Computed values

Formula & Space group & Case & Functional & Result & measured \\
\hline
TaN & Pm & - & r²SCAN & V/N 11 Å3/atom & TaN (P6/mmm): volume = 11.28 Å³/atom (diffraction) \\
NbPt5Si & P4/mmm & (111) surface & r2SCAN+rVV10 & surface formation energy 2.1 J m⁻² & - \\
As4S4 & C2/c & (11-1) surface & r2SCAN+rVV10 & surface formation energy 0.2 J m⁻² & - \\
SnBaSi₅N₈ & #8 & boron substituting for silicon & the study of a defect (r2SCAN, against HSE06's band edges) & impurity formation energy for a Fermi level at the center of the band gap 0.18 eV & - \\